Computed values

Q: What does HSE give for Hf substituting for Ti (site 2 of 2) in Th2S3-type Ti2O3 (Pnma) (1 in 16)?
A: The calculated largest spacing between adjacent energy levels near the Fermi level is 0.701 eV and the calculated gap between the highest occupied and lowest unoccupied levels is 0.701 eV.
In experiments on undoped Ti2O3 (corundum, R-3c), the band gap is 0.1 eV (earlier experiment).